How well do first-principles methods describe W2MnB2 (P4/mbm)?

Lattice constant c. In the lab it is 3.16 Å (diffraction). Calculations give 3.156 Å with GGA-PBEsol.

Lattice constant a. In the lab it is 5.786 Å (diffraction). Calculations give 5.743 Å with GGA-PBEsol.

Volume. Measurements give 10.58 Å³/atom (diffraction). Calculations give 10.4 Å³/atom with GGA-PBEsol, 10.55 Å³/atom with r2SCAN+rVV10, 10.61 Å³/atom with r2SCAN meta-GGA, 10.67 Å³/atom with GGA-PBE and 10.46 Å³/atom with MACE-MPA-0 (machine-learned potential).